Calculated properties

[PBE0@PBE] GaIn3Se4 in P3m1, +0.5% strain applied along the [0001] axis: calculated minimum direct energy gap = 1.669 eV
[DFT (PBEsol)] Mo2S3Se, atomically thin sheet: calculated minimum direct energy gap = 1.729 eV
[PBE0] SnHfS4 in P-3m1: calculated minimum direct energy gap = 3.271 eV
[HSE06@PBE] tantalum pentoxide in I4/mmm, P = 2 GPa: calculated minimum direct energy gap = 3.498 eV [experiment: Ta2O5 (Amm2) at ambient pressure: band gap = 4.0 eV (powder, diffuse reflectance)]
[HSE06@PBE] AlGaBN3 in P3m1, P = 6 GPa: calculated minimum direct energy gap = 4.787 eV
[HSE06@PBE] GeSi3O8 in P-4m2, P = 3 GPa: calculated minimum direct energy gap = 6.742 eV
[PBE+D3(BJ)] GaAlInB5N8 in Pm, -2.25% biaxial strain in the (001) plane, other dimensions held: calculated minimum direct energy gap = 2.871 eV
[GW (G₀W₀@PBE)] alpha-lithium nitride, (10-10) biaxial strain, ε_∥ = +3%, ε_⊥ = 0: calculated minimum direct energy gap = 1.759 eV
[DFT (PBEsol)] double perovskite Cs2AgSbCl6 in Fm-3m, -2% uniaxial strain along [001]: calculated minimum direct energy gap = 2.259 eV
[HSEsol] BiRbTe2 in P63/mmc: calculated minimum direct energy gap = 1.831 eV
[PBE0@PBE] wurtzite gallium nitride in P63mc, +2.4% isotropic strain within the (11-20) plane: calculated minimum direct energy gap = 3.376 eV [experiment: unstrained GaN (wurtzite, P63mc): band gap = 3.5 eV (300 K)]
[DFT (PBEsol)] titanium dioxide-II in Pbcn, +0.5% strain applied along the [001] axis: calculated minimum direct energy gap = 2.688 eV [experiment: unstrained TiO2 (anatase, I41/amd): smallest direct gap = 3.98 eV (experiment quoted from earlier work)]
[GW (G₀W₀@PBE)] t-tellurium, +0.75% isotropic strain within the (10-10) plane: calculated minimum direct energy gap = 0.431 eV [experiment: unstrained Te (trigonal, P3121): band gap = 0.32 eV (quoted from earlier literature)]
[DFT (PBEsol)] Zr3Si3N8 in R3: calculated minimum direct energy gap = 2.418 eV
[PBE0@PBE] Mo4S5SeTe2 in Cm, +0.75% biaxial strain in the (100) plane: calculated minimum direct energy gap = 1.807 eV
[WC] GaTlCs2I3F3 in R3m: calculated minimum direct energy gap = 1.217 eV
[B3LYP] wurtzite AlN in P63mc: calculated minimum direct energy gap = 6.017 eV [experiment: band gap = 6.2 eV (wurtzite, 298 K)]
[DFT (PBE)] WO2, sheet: calculated minimum direct energy gap = 1.884 eV
[HSE06@PBE] Hf2GeSiO8 in Imm2: calculated minimum direct energy gap = 4.305 eV
[r2SCAN meta-GGA] selenium in P3121 (remark: doubtful: it relaxed to a cell whose proportions differ from the given one's by over 8%): calculated minimum direct energy gap = 1.483 eV [experiment: smallest direct gap = 1.95 eV (at an unstated temperature)]
[WC] BAl3N4 in P-43m: calculated minimum direct energy gap = 3.295 eV
[HSE03] MgSnCd2O4 in P4mm, P = 2.5 GPa: calculated minimum direct energy gap = 1.608 eV
[DFT-LDA] hafnium diselenide, atomically thin sheet, in-plane uniaxial ε = +0.8%, ⊥ shortest lattice translation: calculated minimum direct energy gap = 1.235 eV
[WC] cubic lead hafnate: calculated minimum direct energy gap = 2.349 eV [experiment: PbHfO3 (perovskite, Pbam): band gap = 3.4 eV (optical measurement)]
[GLLB-SC] PbAsO3 in Fm-3m, P = 8 GPa: calculated minimum direct energy gap = 1.897 eV
[DFT-LDA] Ga6PAs5 in P3m1: calculated minimum direct energy gap = 0.525 eV
[DFT (PBE)] wurtzite aluminum phosphide in P63mc, +2% strain applied along the [1-100] axis: calculated minimum direct energy gap = 2.142 eV [experiment: unstrained AlP (zincblende, F-43m): smallest direct gap = 3.62 eV (298 K)]
[HSE06 hybrid DFT] tungsten triselenide in P-421m, (001) biaxial strain, ε_∥ = +1.6%, ε_⊥ = 0: calculated minimum direct energy gap = 1.118 eV
[r2SCAN meta-GGA] Al4Se3S in P3m1: calculated minimum direct energy gap = 2.769 eV
[GLLB-SC] molybdenum diselenide, atomically thin sheet, both in-plane lattice constants changed by +3%: calculated minimum direct energy gap = 1.766 eV
[HSE06@PBE] Al2SiO5 in Pnma, on the lattice of Ga2SiO5: calculated minimum direct energy gap = 6.167 eV [experiment: unstrained Al2SiO5 (Pnma): band gap = 9.1 eV (single crystal, XPS valence edge plus core-level electron energy loss onset)]
[GLLB-SC] Sn2GeSeTe2 in P3m1: calculated minimum direct energy gap = 0.367 eV